Experiment gives CdS (F-43m) a volume of 24.81 Å³/atom (diffraction). Calculations on hexagonal cadmium sulfide (CdS) (space group P6₃/mmc) with PBEsol+D3 yield an atomic volume of 19.7 A^3/atom. Calculations on orthorhombic Na₂AuP (space group Cmcm) (+1% [001] uniaxial strain) with PET-MAD-S 1.6 (machine-learned potential) yield an atomic volume of 21.6 A^3/atom.